Calculated properties

## Ga3AlO6 (R3), +1% isotropic strain within the (0001) plane
PET-OMat-S (machine-learned potential) results
volume: 9.9 A^3/atom

## HfZrS4 (C2/m)
PBE+D3(BJ) results
volume: 21.7 A^3/atom

## SnGe15 (P3m1)
LDA results
volume: 22.5 A^3/atom

## Sr3Hf2TaO9 (P-3m1)
GGA-PBEsol results
volume: 13.5 A^3/atom

## Na6GeS (P-6m2), at 4 GPa
GGA-PBEsol results
volume: 21.7 A^3/atom

## HfTaZr2Si4 (Pmmm)
GGA-PBE results
volume: 17.5 A^3/atom

## ScAlN2 (P-6m2)
LDA results
volume: 11.3 A^3/atom

## rocksalt tin(II) selenide, +2.4% isotropic strain within the (110) plane
LDA results
volume: 26.3 A^3/atom
experimental value: unstrained SnSe (Fm-3m): volume 27.27 Å³/atom (diffraction)

## KI (Fm-3m), at 1.5 GPa
r²SCAN results
volume: 40.6 A^3/atom
experimental value: KI (Fm-3m) at ambient pressure: volume 43.78 Å³/atom (diffraction)

## Hg2STe (P3m1)
Stillinger-Weber (force field) results
volume: 29.0 A^3/atom

## Ta (Im-3m)
GGA-PBE results
volume: 18.2 A^3/atom
experimental value: volume 18.06 Å³/atom (diffraction)

## Ge2BiGaTe5 (P3m1), -1.5% isotropic strain within the (0001) plane
rev-vdW-DF2 results
volume: 28.6 A^3/atom